[HSE06+BSE] Al2GaN3 (P3m1, #156), -1% [0001] uniaxial strain: refractive index at 589 nm with excitons = 2.289 [experimental value: Al2GaN3 (alloy, P63mc): refractive index 2.211 (film, along c, prism coupling at 632.8 nm)]
[G0W0+BSE] magnesium metastannate (R32, #155): refractive index at 589 nm with excitons = 1.901
[HSE06+BSE] Ca2SiO4 (C2/c): refractive index at 589 nm with excitons = 1.784 [experimental value: Ca2SiO4 (β (larnite), P21/c): refractive index 1.715 (at 589 nm)]
[HSE06+BSE] wurtzite aluminium nitride: refractive index at 589 nm with excitons = 2.095 [experimental value: refractive index 2.15 (wurtzite, 300 K, infrared)]
[HSE06+BSE] CaRbCsBrI3 (Imm2, #44): refractive index at 589 nm with excitons = 1.972
[G0W0+BSE] HfSn2SiO6 (R3, #146), -3% biaxial strain in (0001), no Poisson relaxation: refractive index at 589 nm with excitons = 2.225
[HSE06+BSE] CdTlFBr2 (P2_1/m, #11), +1% (001) biaxial strain: refractive index at 589 nm with excitons = 2.256
[HSE06+BSE] paraelectric barium aluminum oxide, sheared by +1.8% between the [1-100] and [0001] axes: refractive index at 589 nm with excitons = 1.792 [experimental value: unstrained BaAl2O4 (P63): refractive index 1.683 (at 589 nm)]